Calculated properties

TiNiGa (space group No. 189), (10-10) plane strained biaxially by +1% / r²SCAN / computed band gap Eg: 0.00 eV
HfTi2C3 (space group No. 156) / GGA-PBEsol / computed band gap Eg: 0.00 eV
NbAs2 (space group C2/m), +0.5% biaxial strain in the (001) plane / optB86b-vdW / computed band gap Eg: 0.00 eV; vs observed: unstrained NbAs2 (C2/m): band gap 0 eV (a metal, no gap)
AlB3N4 (space group No. 115), uniaxial ε_[110] = +3%, ε⊥ = 0 / DD-RSH-CAM / computed band gap Eg: 5.42 eV
CoPt2Ni (space group No. 10), (001) plane strained biaxially by -1.2% / HSE / computed band gap Eg: 0.00 eV
BaPdH6 (space group R-3m) / DD-r2SCANH / computed band gap Eg: 3.88 eV
Ag2CdGeS4 (space group I-42m), +2% uniaxial strain along [100], other dimensions held / r²SCAN / computed band gap Eg: 0.88 eV; vs observed: unstrained Ag2CdGeS4 (Pna21): optical gap 2.32 eV (at an unstated temperature, by diffuse reflectance spectroscopy)
SO3 (space group P21/c), +3% biaxial strain in the (010) plane / GW (G0W0 from HSE06) / computed band gap Eg: 9.78 eV
Sc2ZrIn (space group No. 25) / OFR2 / computed band gap Eg: 0.00 eV
MoCo3 (space group No. 139), fixed MoPt3 cell / r²SCAN (remark: doubtful) / computed band gap Eg: 0.00 eV
Co7Ga (space group No. 225) / MS-B86bl / computed band gap Eg: 0.00 eV
MgZn3O4 (space group No. 115) / PBEsol0 / computed band gap Eg: 3.54 eV; vs observed: MgZn3O4 (alloy, P63mc): band gap 3.83 eV (film, optical absorption)
V2MoTe6 (space group C2/m) / HSE12s / computed band gap Eg: 0.00 eV
TaNbCo2Ge2 (space group No. 115) / r²SCAN / computed band gap Eg: 1.35 eV
Ag2In2TeSe3 (space group No. 5) / HSE / computed band gap Eg: 0.95 eV
GaAlN2 (space group R3m), +0.5% uniaxial strain along [11-20] / HLE16 / computed band gap Eg: 3.42 eV